DFT results

GGA-PBEsol predicts that W2B in I4/mcm, tetragonal (applied [001]–[100] shear of +3.6%) has a calculated energy band gap of 0.00 eV. In experiments on unstrained W2B (I4/mcm), the band gap is 0 eV (a metal, no gap).
rev-vdW-DF2 predicts that YHfIr2 in P4/mmm has a density of states within about 0.2 eV of the Fermi energy of 0.710 states/eV per atom and an average band velocity magnitude at EF of 4.334 10⁵ m/s.
PET-OMat-S (machine-learned potential) predicts that Lu2GaSi2 in Immm, orthorhombic has a bulk modulus of 90 GPa.
r²SCAN gives TiCr2NbO8 in C222 (at 4.5 GPa) a lattice parameter a of 5.356 Å, a lattice parameter b of 9.375 Å, a lattice parameter c of 5.347 Å, a crystal density of 4.610 g/cc, a mean nearest-neighbor separation of 1.916 Å and a shortest O–neighbor distance in the first coordination shell of 1.888 Å.
Stillinger-Weber (force field) predicts that Cd3S2Se in R3m, rhombohedral has a bulk modulus of 58 GPa.
MACE-MPA-0 (machine-learned potential) predicts that SrCaGeO4 in Cmcm, orthorhombic has a Voigt–Reuss–Hill shear modulus of 75.26 GPa, a Hill-averaged Young's modulus of 189.2 GPa, a Voigt-Reuss-Hill Poisson ratio ν_VRH of 0.257, a vL (polycrystal) of 6.854 km/s, a polycrystalline shear wave velocity of 3.920 km/s and a θD from elastic constants of 554.3 K.
WC gives CsBaHgBi in F-43m, cubic (in the RbBaHgBi lattice) a direction-averaged hole mass mh (harmonic mean) of 0.289 m0.
GGA-PBEsol gives LaTlSeTe in P-6m2 a bulk modulus of 36 GPa.
GGA-PBEsol predicts that MoV3O8 in P2/m, monoclinic has a formation energy of -2.35 eV/atom.
r²SCAN predicts that V2W3O12 in Pbcn, orthorhombic has a largest single-site spin moment (m_max) of 1.565 μB.
GGA-PBEsol gives Fe7Mn in Pmmm a vL (polycrystal) of 6.648 km/s, a polycrystalline shear wave velocity of 3.583 km/s and a θD from elastic constants of 539.0 K.
HSE12 gives MnN in I4/mmm, tetragonal a magnetic moment per atom of 0.00 μ_B/atom.
optB88-vdW predicts that Nb2Sn3S10 in C2/m, monoclinic has a calculated smallest valence-to-conduction band gap at the same k-point of 0.299 eV.
r²SCAN predicts that Zn2In3MnS8 in R-3m, rhombohedral has a reflectance at 589 nm of 18.75 %, a n at 589 nm of 2.511, an extinction coefficient κ (λ = 589 nm) of 0.188, a n at 193 nm of 2.349 and an extinction coefficient κ (λ = 193 nm) of 1.854.
r²SCAN gives SrPtIn in Pnma, orthorhombic a lattice parameter a of 7.608 Å, a lattice parameter b of 4.558 Å, a lattice parameter c of 8.481 Å, a crystal density of 8.978 g/cc and a mean nearest-neighbor separation of 2.945 Å.
PET-OMAD-S (machine-learned potential) gives MgPtNiIn in F-43m, cubic (+2% strain applied along the [111] axis) a ΔE vs. the undeformed cell of 3.307 meV atom⁻¹ and a uniaxial stress (tension positive) of 3.328 GPa.
PET-OMat-S (machine-learned potential) predicts that Ta2NbSiC4 in P3m1, trigonal has a lowest optical phonon frequency at Γ (imaginary shown as negative) of 51.94 cm⁻¹.
BLYP gives ZrMn2P2 in I4/mmm, tetragonal a formation energy of -0.68 eV/atom.
r²SCAN gives Nb2GaSn3 in Fdd2 a density of states within about 0.4 eV of the Fermi energy of 0.489 states/eV per atom.
rVV10 gives C8H6N2O2S4 in P-1, triclinic a cell volume per atom of 12.2 A^3/atom. Experiment gives C8H6N2O2S4 (P-1) a volume of 12.81 Å³/atom (298 K, diffraction).
HSE predicts that BeCd3SeTe3 in Amm2, orthorhombic has a cell volume per atom of 30.2 A^3/atom.
BEEF-vdW predicts that C34H44 in P-1, triclinic (at 0.5 GPa) (remark: doubtful) has a direction-averaged hole mass mh (harmonic mean) of 7.478 m0.
HSE03 predicts that CoCrH6 in R-3 has an optical absorption threshold at 10 per micron of 1.558 eV, a reflectance at 589 nm of 37.10 %, a n at 589 nm of 3.696, an extinction coefficient κ (λ = 589 nm) of 1.205, a n at 193 nm of 2.015 and an extinction coefficient κ (λ = 193 nm) of 1.546.
TM predicts that Ta2RuSi2 in P4/mbm, tetragonal has a cell volume per atom of 14.8 A^3/atom.
GGA-PBEsol gives LuKO2 in R-3m, rhombohedral a formation energy of -2.57 eV/atom.
PBEsol0 gives CsLiSe in Cmcm, orthorhombic a calculated energy band gap of 3.35 eV.
HSE gives Ag2SiSe3 in Cc, monoclinic a calculated energy band gap of 1.48 eV.
GGA-PBEsol predicts that CsNbI5Cl in P1, triclinic has a formation energy of -1.03 eV/atom.
EAM (force field) gives Ta5Mo2 in C2/m, monoclinic (remark: without LO-TO splitting) a maximum zone-center phonon frequency (no LO-TO splitting) of 205 cm⁻¹.
MACE-MPA-0 (machine-learned potential) gives C15 ZrCo2 in Fd-3m (+1% biaxial strain in the (001) plane) a ΔE vs. the undeformed cell of 1.423 meV atom⁻¹ and a mean in-plane normal stress in the tension-positive convention of 1.601 GPa.
GGA-PBEsol predicts that Si2PN3 in P21 (on the lattice of Ge2PN3) has a direction-averaged hole mass mh (harmonic mean) of 0.704 m0 and an optical transition energy (median) of 5.091 eV.
HSE predicts that Pt5Ni2 in I4/mmm, tetragonal (+0.5% strain applied along the [110] axis) (remark: doubtful: the cells may be in different spin or electronic states, so their differences needn't come from the stated change) has a cell volume per atom of 14.2 A^3/atom.